First-principles data

Formula & Symmetry & Case & Method & Remark & Result & measured \\
\hline
scrutinyite-type stannic oxide & - & (001) surface, 10.6 Å film & HSE06@PBE & - & theoretical minimum vertical band gap 1.861 eV & SnO2 (Pbcn): band gap = 3.74 eV (film, optical transmission) \\
ZrVNi₄ & C2/m & (100) surface, 15.5 Å film & DFT (PBEsol) & - & surface energy 2.4 J/m2 & - \\
C54 TiGe2 & Fddd & (100) surface, 6.2 Å film & MS2 & - & E_vac − E_F 4.0 eV & - \\
Al₂PAs & Pm & V_Al⁰ center (site 2 of 6), 24-atom cell & DFT (PBE) & doubtful: the cell, or its vacuum, may be too small for this result & total spin moment m_s of the cell 0.994 Bohr magnetons; largest on-site spin moment 0.176 Bohr magnetons & - \\
HfSnSe2S2 & P1 & - & HSE06 hybrid DFT & doubtful: it includes the strain energy of another functional's geometry & mixing energy relative to HfSnS₄ and HfSnSe₄ in the Pc structure 16.55 meV atom⁻¹ & - \\
InScO₃ & R32 & - & DFT (PBEsol) & - & unit cell dimension a 5.408 Å; length of lattice vector c 14.47 Å & - \\
TiVSi₄ & F222 & - & r2SCAN meta-GGA & - & density of states within about 0.2 eV of the Fermi energy 0.320 states/eV per atom & - \\
Li₂Ag₃Au₃ & P-6m2 & - & LAK & - & density of states within about 0.4 eV of the Fermi energy 0.268 states/eV per atom & - \\
Sr₂Sb₂BiP & Imma & - & DFT (PBEsol) & doubtful: the cell and its end members may not have kept one structure & mixing energy relative to SrSbP and SrSbBi in the P4/nmm structure 35.74 meV atom⁻¹ & - \\
TiNbRuMo & F-43m & Ru_Ti⁰ center, 32-atom cell, from the pure elements & DFT (PBEsol) & - & energy of formation 0.6 eV & - \\
Ce₂SnSiO₈ & I-4m2 & Cuᵢ⁰ center, 36-atom cell & HSEsol & - & theoretical maximum bandgap in the neighbourhood of the Fermi energy 1.451 eV; theoretical energy gap between occupied and unoccupied states 0.000 eV; total spin moment m_s of the cell 1 Bohr magnetons; largest on-site spin moment 0.479 Bohr magnetons & - \\
Sc3InN4 & P4/mmm & C substituting for N (next to 6 Sc), 1 in 16 & DFT (PBEsol) & doubtful & total spin moment m_s of the cell 0.481 Bohr magnetons; largest on-site spin moment 0.112 Bohr magnetons & - \\